* MoPd6Au2 (C2/m): HSE12s volume 15.4 Å^3/atom
* ruthenocene (C10H10Ru): rVV10 volume 9.2 Å^3/atom; vs experimental value: volume = 9.71 Å³/atom (292 K, diffraction)
* BaCaCdSb2 (Cmc21), +2% uniaxial strain parallel to [100]: HSE volume 33.7 Å^3/atom
* Ag3SCl2 (Immm): r²SCAN volume 20.2 Å^3/atom
* LiVPtZn (F-43m): r²SCAN volume 13.3 Å^3/atom
* Ti4AlN3 (P63/mmc), +2% biaxial strain in the (10-10) plane: optPBE-vdW volume 11.8 Å^3/atom; vs experimental value: unstrained Ti4AlN3 (P63/mmc): volume = 11.33 Å³/atom (diffraction)
* AgInGa5 (P4/mmm), biaxial ε∥ = -2.4%, (110) plane: HSE volume 20.2 Å^3/atom
* Au5In2Bi2 (P-3m1): r²SCAN (remark: doubtful: it relaxed to a cell whose proportions differ from the given one's by over 8%) volume 23.6 Å^3/atom
* Pb3SnSe3Te (Amm2), biaxial ε∥ = -1%, (001) plane: WC volume 29.3 Å^3/atom
* SmHO2 (P21/m): r²SCAN volume 12.0 Å^3/atom
* Ir8Ge (I4/mmm): PET-OMat-S (machine-learned potential) volume 14.6 Å^3/atom
* La2PtNi3 (R-3m): GGA-PBEsol volume 16.8 Å^3/atom
* AgCd2GaS4 (Pmn21): PET-MAD-S 1.6 (machine-learned potential) volume 23.4 Å^3/atom; vs experimental value: volume = 23.30 Å³/atom (293 K, diffraction)
* La3Mg4Lu (P4/mmm), biaxial ε∥ = +2.25%, (001) plane: HSE volume 30.6 Å^3/atom
* LaPtGe2 (Cmcm), +3.6% uniaxial strain parallel to [010]: SevenNet-l3i5 (machine-learned potential) volume 21.7 Å^3/atom
* Sc3AlTe6 (R-3): r²SCAN volume 29.2 Å^3/atom